DFT results

Compound, Functional, G [GPa], Elastic modulus [GPa], observed
orthorhombic chrome carbide, DFT (r2SCAN), 166, 402, "shear modulus 182 GPa (polycrystal, ultrasonic interferometry), Young's modulus 386 GPa (Cr3C2 type)"